First-principles data

PBEsol run on InBNP (space group P3m1), pressure: 8 GPa finished: lowest zone-center optical phonon frequency (negative if imaginary) = 120.5 cm^-1
r²SCAN run on PbZr3O4F6 (space group Fm-3m), pressure: 4 GPa finished: lowest zone-center optical phonon frequency (negative if imaginary) = 61.89 cm^-1
PBEsol run on InBGaAl2N5 (space group R3m) finished: lowest zone-center optical phonon frequency (negative if imaginary) = 68.89 cm^-1
Tersoff (force field) run on Ge5Si9 (space group R3m) finished: lowest zone-center optical phonon frequency (negative if imaginary) = 51.96 cm^-1
PET-OMAD-S+D3(BJ) (machine-learned potential) run on Al4Se3S (space group P3m1) finished: lowest zone-center optical phonon frequency (negative if imaginary) = -41.91 cm^-1
PBEsol run on barium titanium niobium oxide (Ba2TiNbO6) (space group P4/mmm), pressure: 7.5 GPa finished: lowest zone-center optical phonon frequency (negative if imaginary) = 106.9 cm^-1
PBE run on Ta2CN (space group P-6m2) finished: lowest zone-center optical phonon frequency (negative if imaginary) = 126.1 cm^-1
LDA run on Sb2Se2Te (space group R-3m), -1% biaxial strain in the (0001) plane finished: lowest zone-center optical phonon frequency (negative if imaginary) = 60.03 cm^-1
CHGNet 0.3.0 (machine-learned potential) run on WC-type tantalum nitride, +1% (0001) biaxial strain, out-of-plane dimension fixed finished: lowest zone-center optical phonon frequency (negative if imaginary) = 365.0 cm^-1
PET-OMat-S (machine-learned potential) run on t-zirconia, [001], [100] shear strain component = +3% finished: lowest zone-center optical phonon frequency (negative if imaginary) = 92.66 cm^-1
PBE run on alpha-quartz germanium dioxide finished: lowest zone-center optical phonon frequency (negative if imaginary) = 111.5 cm^-1, ε∞ (isotropic average) = 3.125, static refractive index n(0) averaged over directions = 1.768, optical birefringence (extraordinary minus ordinary) = 0.031 [experiment: refractive index = 1.708 (crystalline, 4-coordinated Ge, at 589 nm, mean over crystal directions if anisotropic), size of the birefringence = 0.04 (hexagonal); GeO2 (P42/mnm): electronic permittivity = 4.1 (in the basal plane)]
SevenNet-0 (machine-learned potential) run on rhombohedral KNbO3 (space group R3m), at 2 GPa finished: lowest zone-center optical phonon frequency (negative if imaginary) = 161.8 cm^-1
SevenNet-0 (machine-learned potential) run on SrNbPS6 (space group P312) finished: lowest zone-center optical phonon frequency (negative if imaginary) = -162.3 cm^-1
MACE-MPA-0 (machine-learned potential) run on MoCoAl2 intermetallic (space group P4/mmm) finished: lowest zone-center optical phonon frequency (negative if imaginary) = 113.2 cm^-1
GFN1-xTB (tight binding) run on Co8GeSi7 (space group R3) finished: lowest zone-center optical phonon frequency (negative if imaginary) = 142.6 cm^-1
PET-OMat-S (machine-learned potential) run on RuCu3 (space group C2/m) finished: lowest zone-center optical phonon frequency (negative if imaginary) = 105.7 cm^-1